crystal  symmetry  system  functional  remark  result  experiment
SnO  -  sheet, +3% uniaxial strain along a shortest lattice vector  r²SCAN  -  electron affinity 2.37 eV  -
scheelite-type LuVO4  I41/a  -  PBE+U  -  electron effective mass 2.43 electron masses  -
SrV2C2  P4mm  no spin  RPBE  doubtful: it includes the strain energy of another functional's geometry  energy relative to the ferromagnetic start 4.92 meV per V atom  -
PtBi2  P31m  -  PET-MAD-S 1.6 (machine-learned potential)  -  volume 26.6 Å³ per atom  PtBi2 (Pa-3): volume = 25.09 Å³/atom (diffraction)
hexagonal Sb3 Te4  P6₃/m  -  MACE-MPA-0 (machine-learned potential)  -  volume 34.7 Å³ per atom  -
rhombohedral Bi3 O6 Sc1  R3  -  LDA  -  electron effective mass 0.86 electron masses  -
anti-NiAs-type NbN  -  +1.6% uniaxial strain along [0001]  GGA-PBEsol  -  volume 10.5 Å³ per atom  unstrained NbN (P63/mmc): volume = 10.55 Å³/atom (diffraction)
MnTl3Al2  P321  -  GGA-PBE  -  largest spin moment on one atom 3.940 μB  -
cubic Al1 Cd1  Pm3̄m  -  GGA-PBEsol  -  formation energy 0.23 eV per atom  -
orthorhombic Cd2 Pb2 Se1 Te3  Pmmm  -  GGA-PBEsol  -  volume 29.0 Å³ per atom  -
triclinic As3 Ga4 In4 P5  P1  -  LDA  doubtful: it includes the strain energy of another functional's geometry  formation energy -0.25 eV per atom  -
orthorhombic Mo1 Nb1 W2  Pmmm  -1.5% biaxial strain in the (001) plane  GGA-PBE  -  density of states within about 0.2 eV of the Fermi level 0.436 states/eV per atom; mean Fermi velocity 7.435 10⁵ m/s; mean in-plane stress, positive in tension -7.029 GPa  -